{"compound": "O2 Th1", "space_group": "Fm-3m", "experimental value": "C44 79.7 GPa (fluorite, single crystal, 300 K, ultrasonic pulse-echo)", "method": "vdW-DF-cx", "elastic constant C33 [GPa]": 365, "elastic constant C44 [GPa]": 77.9, "elastic constant C66 [GPa]": 77.9}
{"compound": "body-centered cubic Mo", "experimental value": "C44 110 GPa (bcc, single crystal, 298 K)", "method": "HSE06+D3", "elastic constant C33 [GPa]": 588, "elastic constant C44 [GPa]": 135, "elastic constant C66 [GPa]": 135}
{"compound": "spinel ZnCr2S4", "space_group": "Fd-3m", "method": "RPBE", "elastic constant C33 [GPa]": 121, "elastic constant C44 [GPa]": 44.5, "elastic constant C66 [GPa]": 44.5}
{"compound": "PbFCl-type SrClF", "experimental value": "C33 76.8 GPa (ultrasonic and Brillouin scattering), C44 28.7 GPa (ultrasonic and Brillouin scattering), C66 31.5 GPa (ultrasonic and Brillouin scattering)", "method": "DFT-PBEsol", "elastic constant C33 [GPa]": 77.2, "elastic constant C44 [GPa]": 28.0, "elastic constant C66 [GPa]": 30.5}